DFT results

Compound  Symmetry  measured  Theory  Remark  E_f [eV/atom]
ordered CdS0.2Se0.4Te0.4  Cm, monoclinic  -  mBEEF  doubtful: it includes the strain energy of another functional's geometry  -0.63
ordered BaAu2Si0.5Ge0.5S2Se2  P2, monoclinic  -  SCAN  doubtful: it includes the strain energy of another functional's geometry  -0.88
ordered Sn0.75Si0.25O2  P3, trigonal  -  HSE06  -  -1.74
Cs2TeCl4Br2  I4/mmm, tetragonal  -  WC  doubtful: it includes the strain energy of another functional's geometry  -1.31
BaTeI  Immm, orthorhombic  -  r2SCAN  -  -1.84
Rb2CdF2Cl2  I4/mmm, tetragonal  -  PET-MAD-S 1.6 (machine-learned potential)  -  -2.40
CdHg3Zn2S6  P3m1, trigonal  -  r2SCAN+rVV10  -  -0.58
TaVP2O10  P4mm, tetragonal  -  r2SCAN  -  -2.64
AgIn3Sb2Te2  P-4m2, tetragonal  -  LDA  -  -0.16
Rh4Co  I4/m  -  HSE06  doubtful: it includes the strain energy of another functional's geometry  -0.10
rhombohedral CdTiO3  -  formation enthalpy -1231 kJ/mol (298 K, Barin's thermochemical tables)  r2SCAN  doubtful: two programs disagree under PBEsol  -2.57
Ca2Ag  I4/mmm  -  r2SCAN  -  -0.20
MgVO3  Cmcm, orthorhombic  -  rMS-RPBEl  doubtful: it includes the strain energy of another functional's geometry  -2.47
CaPb2O5  P-1, triclinic  -  MACE-MPA-0+D3(BJ) (machine-learned potential)  -  -1.64
Ru4Rh5  I4/mmm, tetragonal  -  PET-OMAD-S (machine-learned potential)  -  0.04
HfTi2O  Cmmm, orthorhombic  -  SevenNet-l3i5 (machine-learned potential)  -  -1.44